Calculations on LaNi3Cu2 [P6/mmm] with r2SCAN yield an a-axis length of 5.045 Å, a c lattice constant of 3.931 Å, a D_calc of 8.470 g/cc, a nearest-neighbor distance averaged over all atoms of 2.524 Å and a Ni–neighbour distance averaged over the 8 closest atoms of 2.485 Å.
With r2SCAN, we obtain for Hf2AlN [C2/m] an a-axis length of 5.492 Å, a lattice constant b of 3.172 Å, a c lattice constant of 7.435 Å, a D_calc of 10.53 g/cc, a nearest-neighbor distance averaged over all atoms of 2.415 Å and a N–neighbour distance averaged over the 6 closest atoms of 2.236 Å.
With r2SCAN, we obtain for trilithium niobate (Li3NbO4) [I4/mmm] an a-axis length of 4.106 Å, a c lattice constant of 8.454 Å, a D_calc of 4.142 g/cc, a nearest-neighbor distance averaged over all atoms of 2.002 Å, a minimum first-shell distance around Nb of 1.910 Å and a maximum first-shell Nb–neighbour separation r_max of 2.053 Å.
When NbF4 (I4/mmm) is measured, a = 4.082, c = 8.161 Å (tetragonal) and the density is 4.01 g/cm³ (tetragonal, 298 K). Calculations on niobium(IV) fluoride (NbF4) [I4/mmm] with r2SCAN+D3(BJ) yield an a-axis length of 4.074 Å, a D_calc of 4.271 g/cc, a nearest-neighbor distance averaged over all atoms of 1.939 Å and a Nb–neighbour distance averaged over the 6 closest atoms of 1.983 Å.
Calculations on Ba3P2O2Se6 [P-3m1] (-1.5% biaxial strain in the (0001) plane) with r2SCAN yield an a-axis length of 7.167 Å, a c lattice constant of 8.044 Å, a D_calc of 4.547 g/cc, a nearest-neighbor distance averaged over all atoms of 2.140 Å, a minimum first-shell distance around O of 1.516 Å and a maximum first-shell O–neighbour separation r_max of 1.516 Å.
With r2SCAN, we obtain for CdBeSSe [Pmn21] (+1.6% biaxial strain in the (001) plane) an a-axis length of 3.914 Å, a lattice constant b of 6.969 Å, a c lattice constant of 6.249 Å, a D_calc of 4.529 g/cc, a nearest-neighbor distance averaged over all atoms of 2.251 Å and a minimum first-shell distance around Be of 2.090 Å.
With r2SCAN, we obtain for Sc3RuAl3Sn2 [P-62m] an a-axis length of 6.974 Å, a c lattice constant of 4.184 Å, a D_calc of 5.222 g/cc and a nearest-neighbor distance averaged over all atoms of 2.694 Å.
In the lab, NbRuSb (F-43m) shows a = 6.137 Å (experimental value quoted from Evers et al.). With r2SCAN, we obtain for half-Heusler NbRuSb [F-43m] an a-axis length of 6.162 Å, a D_calc of 8.962 g/cc, a nearest-neighbor distance averaged over all atoms of 2.668 Å, a minimum first-shell distance around Ru of 2.668 Å and a maximum first-shell Ru–neighbour separation r_max of 2.668 Å.
Calculations on MgNi2As2 [Fmmm] with PBEsol yield an a-axis length of 5.712 Å, a lattice constant b of 5.660 Å, a c lattice constant of 9.446 Å, a D_calc of 6.341 g/cc, a nearest-neighbor distance averaged over all atoms of 2.467 Å and an As–neighbour distance averaged over the 5 closest atoms of 2.337 Å.
With r2SCAN, we obtain for AuCu2SbS4 [I-42m] (-2% uniaxial strain along [001]) an a-axis length of 5.573 Å, a c lattice constant of 10.60 Å, a D_calc of 5.792 g/cc, a nearest-neighbor distance averaged over all atoms of 2.336 Å, a minimum first-shell distance around Au of 2.494 Å and a maximum first-shell Au–neighbour separation r_max of 2.494 Å.
Measurements on CaF2 (Fm-3m) find a = 5.463 Å (fluorite) and a density of 3.18 g/cm³ (CaF2 type). With r2SCAN, we obtain for calcium difluoride (CaF2) [Fm-3m] an a-axis length of 5.439 Å, a D_calc of 3.223 g/cc, a nearest-neighbor distance averaged over all atoms of 2.355 Å, a minimum first-shell distance around F of 2.355 Å and a maximum first-shell F–neighbour separation r_max of 2.355 Å.
Experiment gives unstrained ZnS (15R, R3m) a = 3.82, c = 46.8 Å (hexagonal axes). Experiment gives unstrained ZnS (phase not stated) a density of 4.09 g/cm³ (298 K, CVD). Calculations on 15R-zinc(II) sulfide (+3.6% uniaxial strain along [11-20]) with r2SCAN yield an a-axis length of 3.800 Å, a c lattice constant of 46.49 Å, a D_calc of 4.074 g/cc, a nearest-neighbor distance averaged over all atoms of 2.335 Å, a minimum first-shell distance around S of 2.334 Å and a maximum first-shell S–neighbour separation r_max of 2.356 Å.
With r2SCAN, we obtain for PdSnF6 [R-3] (+1.5% biaxial strain in the (0001) plane) (remark: doubtful: two programs disagree under PBEsol) an a-axis length of 5.354 Å.
In experiments on H3BOF4 (P-1), a = 4.758, b = 6.047, c = 6.352 Å (on the paper's own axes). Calculations on H3BOF4 [P-1] (at 3 GPa) with r2SCAN+D3(BJ) yield an a-axis length of 4.167 Å, a c lattice constant of 6.030 Å, a D_calc of 2.476 g/cc, a nearest-neighbor distance averaged over all atoms of 1.215 Å and a minimum first-shell distance around F of 1.369 Å.
Calculations on Gd2MnFe2 [Immm] with PBEsol yield an a-axis length of 3.736 Å, a lattice constant b of 5.083 Å, a c lattice constant of 8.943 Å, a D_calc of 9.407 g/cc, a nearest-neighbor distance averaged over all atoms of 2.503 Å and a minimum first-shell distance around Gd of 2.861 Å.
Calculations on Cd3In3P3Se2S [Cm] (at 1 GPa) with HSE06 yield an a-axis length of 7.252 Å, a lattice constant b of 12.56 Å, a c lattice constant of 7.322 Å, a D_calc of 5.087 g/cc, a nearest-neighbor distance averaged over all atoms of 2.551 Å and a minimum first-shell distance around Cd of 2.532 Å.
With HSE06, we obtain for AcGaF6 [R-3m] (at 8 GPa) an a-axis length of 6.997 Å, a c lattice constant of 6.830 Å, a D_calc of 7.065 g/cc, a nearest-neighbor distance averaged over all atoms of 1.954 Å, a minimum first-shell distance around Ga of 1.864 Å and a maximum first-shell Ga–neighbour separation r_max of 1.864 Å.
With r2SCAN+D3(BJ), we obtain for AgGeSeS2 [C2/m] (-1.5% biaxial strain in the (001) plane) an a-axis length of 12.93 Å, a lattice constant b of 3.488 Å, a c lattice constant of 10.08 Å, a D_calc of 4.736 g/cc, a nearest-neighbor distance averaged over all atoms of 2.304 Å and a minimum first-shell distance around Ag of 2.499 Å.
Calculations on SrAgO2 [P4/mmm] (+0.8% uniaxial strain along [001]) with r2SCAN yield an a-axis length of 4.196 Å, a c lattice constant of 3.387 Å, a D_calc of 6.335 g/cc, a nearest-neighbor distance averaged over all atoms of 2.248 Å, a minimum first-shell distance around Sr of 2.696 Å and a maximum first-shell Sr–neighbour separation r_max of 2.696 Å.
Experiment gives COS (F0_2, R3m) at ambient pressure a = 6.21, c = 5.87 Å (below 135 K). Calculations on carbonyl sulphide (COS) [R3m] (at 4.5 GPa) with HSE06+D3 yield an a-axis length of 5.540 Å, a c lattice constant of 5.538 Å, a D_calc of 2.033 g/cc, a nearest-neighbor distance averaged over all atoms of 1.287 Å, a minimum first-shell distance around O of 1.161 Å and a maximum first-shell O–neighbour separation r_max of 1.161 Å.
With r2SCAN, we obtain for In2ZrF6 [C2/m] (-1% uniaxial strain along [100]) an a-axis length of 6.802 Å, a lattice constant b of 7.631 Å, a nearest-neighbor distance averaged over all atoms of 2.123 Å, a minimum first-shell distance around In of 2.498 Å and a maximum first-shell In–neighbour separation r_max of 2.564 Å.
With r2SCAN, we obtain for Li3In [Fm-3m] (at 3 GPa) an a-axis length of 6.431 Å, a D_calc of 3.387 g/cc, a nearest-neighbor distance averaged over all atoms of 2.785 Å and an average distance from the In site to its 8 nearest neighbors of 2.785 Å.
Calculations on CuAlSn2O6 [R3] (at 4 GPa) with r2SCAN yield an a-axis length of 5.230 Å, a c lattice constant of 13.48 Å, a D_calc of 6.614 g/cc, a nearest-neighbor distance averaged over all atoms of 1.958 Å, a minimum first-shell distance around O of 1.894 Å and a maximum first-shell O–neighbour separation r_max of 2.130 Å.
Calculations on Bi4SOSe2Cl4 [Cm] with r2SCAN+D3(BJ) yield an a-axis length of 23.02 Å, a lattice constant b of 3.945 Å, a c lattice constant of 7.534 Å, a D_calc of 6.042 g/cc, a nearest-neighbor distance averaged over all atoms of 2.616 Å and a β (conventional cell) of 108.0 deg.
Calculations on ordered SnGe1.5Si0.5N4 [R3m] (+0.75% uniaxial strain along [0001]) with r2SCAN yield an a-axis length of 5.938 Å, a c lattice constant of 14.85 Å, a D_calc of 6.543 g/cc, a nearest-neighbor distance averaged over all atoms of 1.937 Å, a minimum first-shell distance around Sn of 2.012 Å and a maximum first-shell Sn–neighbour separation r_max of 2.143 Å.
When V3Al (Pm-3n) is measured, a = 4.829 Å (A15). With PBEsol, we obtain for A15 V3Al an a-axis length of 4.752 Å, a D_calc of 5.565 g/cc, a nearest-neighbor distance averaged over all atoms of 2.446 Å, a minimum first-shell distance around V of 2.376 Å and a maximum first-shell V–neighbour separation r_max of 2.910 Å.
With r2SCAN, we obtain for LaPdGaAl [R3m] an a-axis length of 4.272 Å, a c lattice constant of 16.53 Å, a D_calc of 6.522 g/cc and a nearest-neighbor distance averaged over all atoms of 2.709 Å.
With r2SCAN, we obtain for Ta2VC3 [P-3m1] an a-axis length of 3.104 Å, a c lattice constant of 7.503 Å, a D_calc of 11.91 g/cc and a nearest-neighbor distance averaged over all atoms of 2.171 Å.
With PBEsol, we obtain for PdIn2 [I4/mcm] an a-axis length of 6.539 Å, a c lattice constant of 5.625 Å, a D_calc of 9.282 g/cc and a nearest-neighbor distance averaged over all atoms of 2.814 Å.
Calculations on ordered AgAlS0.5Te1.5 [C2] (at 1.5 GPa) with HSE06 yield an a-axis length of 12.87 Å, a lattice constant b of 6.238 Å, a c lattice constant of 6.113 Å, a D_calc of 5.185 g/cc, a nearest-neighbor distance averaged over all atoms of 2.468 Å and an average distance from the Al site to its 4 nearest neighbors of 2.518 Å.
Calculations on NaGeP [P3m1] with r2SCAN yield an a-axis length of 3.635 Å, a c lattice constant of 5.672 Å, a D_calc of 3.239 g/cc and a nearest-neighbor distance averaged over all atoms of 2.592 Å.
Calculations on Ba4Pt2ZnCuSb4 [Imm2] (-2% uniaxial strain along [001]) with r2SCAN yield an a-axis length of 4.660 Å, a lattice constant b of 19.66 Å, a c lattice constant of 7.819 Å, a D_calc of 7.212 g/cc, a nearest-neighbor distance averaged over all atoms of 2.897 Å and a minimum first-shell distance around Sb of 2.604 Å.